Computed values

We ran HSE06 hybrid DFT on Ag₂InTa (F4̄3m) and found that its theoretical band gap is 0.00 eV.

We ran r2SCAN+D3(BJ) on In₂S₄Te (C2/m) (-0.75% biaxial strain in the (001) plane) and found that its V/N is 25.8 Å³ per atom.

We ran DFT (PBEsol) on Al₉MoNb₂ (Fmmm) and found that its density of states N(E) averaged over approximately EF ± 0.4 eV is 0.336 states/eV per atom, its Hill shear modulus is 98.43 GPa, its Young's modulus E in the Hill approximation is 238.5 GPa, its maximum zone-centre phonon frequency ω_max of the modelled cell is 393.8 cm^-1, its isotropic Poisson ratio (VRH) is 0.212 and its vL (polycrystal) is 7.547 km/s.

When HgMnS₂ (P3m1) is calculated with r2SCAN meta-GGA, the V/N is 24.1 Å³ per atom.

We ran vdW-DF on SeTa₂ (P4/nmm) (+3% biaxial strain in the (001) plane, other dimensions held) and found that its density of states N(E) averaged over approximately EF ± 0.2 eV is 0.590 states/eV per atom, its E(ε) − E(0) is 30.61 meV per atom and its direction-averaged in-plane stress σip (positive for tension) is 7.618 GPa.

When BaHfMgSe₄ (P4/nbm) is calculated with RS-DDH, the theoretical band gap is 4.09 eV.

When AgMg₄Ti (P4/mmm) is calculated with r2SCAN+rVV10, the formation energy per atom is 0.01 eV atom⁻¹.

When Al₂CoPt (Pmc2₁) is calculated with r2SCAN+rVV10, the density of states N(E) averaged over approximately EF ± 0.2 eV is 0.528 states/eV per atom.

When Al₃C₂NTi₆ (Cm) (+2.4% biaxial strain in the (010) plane, other dimensions held) is calculated with DFT (PBEsol) (remark: without LO-TO splitting), the maximum zone-center phonon frequency (no LO-TO splitting) is 681 cm^-1.

We ran r2SCAN meta-GGA on CN₃Ti₄ (Cmmm) and found that its formation energy per atom is -1.77 eV atom⁻¹.

We ran r2SCAN meta-GGA on CuH₂Hf₂ (I4/mmm) (on the lattice of Hf2PdH2) and found that its mean nearest-neighbour (NN) spacing is 2.243 Å and its average nearest-neighbor distance at the 20-coordinate Cu site is 3.142 Å.

When BeCu2Cl4 (I-42m) is calculated with HSE03, the theoretical band gap is 3.70 eV.

When AsIn₂Sb (R3̄m) is calculated with r2SCAN meta-GGA, the V/N is 25.6 Å³ per atom.

We ran optB88-vdW on ClIMgO₂PbSr (Cm) (on the lattice of SrPbCdO2ICl) and found that its theoretical band gap is 2.93 eV.

We ran HSE06 hybrid DFT on CaCd₂Te₄Zn (I4̄) and found that its theoretical min. direct gap is 2.069 eV.

When KNaC2 (Pmmn) is calculated with r2SCAN meta-GGA, the formation energy per atom is 0.05 eV atom⁻¹.

When InGa3SbAs3 (Pm) is calculated with r2SCAN meta-GGA, the frequency of the lowest Γ-point optical mode (negative values denote imaginary frequencies) is 45.97 cm^-1.

When CdS (P4₂/mnm) (-1.2% uniaxial strain along [110]) is calculated with r2SCAN+D4, the εs is 8.4. In the lab, unstrained CdS (P63mc) shows a static permittivity of 9.53 (compressional-mode transducer orientation).

When ScTaO4 (Cmmm) is calculated with r2SCAN meta-GGA, the V/N is 11.9 Å³ per atom.

When AlAu₂ (P6̄2m) is calculated with EAM (force field) (remark: doubtful: it relaxed to a cell whose proportions differ from the given one's by over 8%), the V/N is 17.2 Å³ per atom.

When AlHfIrOs (F4̄3m) is calculated with sX-LDA, the theoretical min. direct gap is 0.325 eV.

When diamond-cubic Ge (Fd-3m) (at 2 GPa) is calculated with GFN1-xTB (tight binding), the V/N is 23.7 Å³ per atom. In the lab, Ge (Fd-3m) at ambient pressure shows a volume of 22.64 Å³/atom (298 K, diffraction).

We ran vdW-DF3-opt1 on LaO₄Ta (I4₁/a) (at 1.5 GPa) and found that its V/N is 13.8 Å³ per atom. In the lab, LaO4Ta (Cmc21) at ambient pressure shows a volume of 13.70 Å³/atom (diffraction).

When CaMgTe₂ (P4/mmm) is calculated with DFT (PBEsol), the single-crystal elastic constant C33 is 94.26 GPa, the single-crystal elastic constant C44 is 20.54 GPa, the isotropic Poisson ratio (VRH) is 0.247, the vL (polycrystal) is 4.158 km/s, the transverse acoustic velocity vT in polycrystalline form is 2.411 km/s and the elastic Debye temperature θD is 260.2 K.

We ran r2SCAN meta-GGA on AgAu₂C₆Na₃ (C2/m) and found that its mean clamped-ion dielectric constant is 4.419 and its static refractive index n(0) averaged over directions is 2.102.

We ran vdW-DF-C09 on Ca₅O₆V (C2/m) (+1% uniaxial strain along [010]) (remark: not the ground state) and found that its theoretical band gap is 0.57 eV.

We ran r2SCAN meta-GGA on Rb2CaBrClI2 (Immm) and found that its directional harmonic mean hole mass ⟨1/mh*⟩⁻¹ is 1.445 m_0 and its maximum zone-centre phonon frequency ω_max of the modelled cell is 282.0 cm^-1.

When As₂Mg₂Zn (P3m1) (-0.75% biaxial strain in the (0001) plane) is calculated with HSE12s, the theoretical band gap is 1.19 eV.

We ran DFT-LDA on Cu₃S₂SbTe₂ (Cmm2) and found that its theoretical band gap is 0.00 eV.

When Mn3HgS3Te (Pmm2) is calculated with SevenNet-0 (machine-learned potential) (remark: not the ground state), the frequency of the lowest Γ-point optical mode (negative values denote imaginary frequencies) is 27.65 cm^-1.

We ran DFT (PBEsol) on H₂RbSi (C2) (-1% biaxial strain in the (100) plane) and found that its theoretical band gap is 2.17 eV.

When Ag₄SeTe (P4mm) is calculated with r2SCAN+D3(BJ), the formation energy per atom is -0.04 eV atom⁻¹.